Calculated properties

Calculations on MoNi₂Pt (space group I4̄m2) with HSE06 yield a min. optical phonon freq. at Γ (imag. as negative) of 161.4 cm⁻¹.
With rev-vdW-DF2, we obtain for 3R-tantalum diselenide (under +4.5% shear between [11̄00] and [112̄0]) a min. optical phonon freq. at Γ (imag. as negative) of 133.8 cm⁻¹.
Calculations on GaRuSr₂ (space group R3m) ((0001) in-plane biaxial strain of +0.75%) with HSE06 yield a min. optical phonon freq. at Γ (imag. as negative) of 70.95 cm⁻¹.
With GGA-PBEsol, we obtain for LaTaO4 (space group I41/a) a min. optical phonon freq. at Γ (imag. as negative) of 57.91 cm⁻¹, an average high-frequency dielectric constant of 4.569, a directionally averaged long-wavelength refractive index of 2.138 and a double refraction (ne − no) of -0.035. Experiment gives LaTaO4 (monoclinic P21/c) an electronic permittivity of 4.63 (ceramic, 300 K, infrared reflectivity fit).
With PET-OMAD-S+D3(BJ) (machine-learned potential), we obtain for BrH₄N phase III (-0.75% [100] uniaxial strain) a min. optical phonon freq. at Γ (imag. as negative) of 67.40 cm⁻¹.
With SevenNet-l3i5 (machine-learned potential), we obtain for MgPbSnTe₄Zn (space group P2/m) a min. optical phonon freq. at Γ (imag. as negative) of -48.25 cm⁻¹.
Calculations on Pd₂Si₄TaV (space group P4/mmm) with GGA-PBEsol yield a min. optical phonon freq. at Γ (imag. as negative) of 79.83 cm⁻¹.
With HSE06, we obtain for Ag₃RuSc₄ (space group P4/mmm) a min. optical phonon freq. at Γ (imag. as negative) of 63.66 cm⁻¹.
Calculations on AuLaO₂ (space group R3̄m) with GGA-PBEsol yield a min. optical phonon freq. at Γ (imag. as negative) of 82.98 cm⁻¹.
With HSE06, we obtain for Al₂HgSe₄ (space group P4̄2m) a min. optical phonon freq. at Γ (imag. as negative) of 49.27 cm⁻¹.
Calculations on ordered ScZr₀.₅Ti₀.₅Au₄ (space group I4/mmm) with r²SCAN yield a min. optical phonon freq. at Γ (imag. as negative) of 40.17 cm⁻¹.
Calculations on F₂O₆P₂Ti (space group P3̄m1) ((0001) in-plane biaxial strain of +1.5%) with rVV10 yield a min. optical phonon freq. at Γ (imag. as negative) of 29.92 cm⁻¹.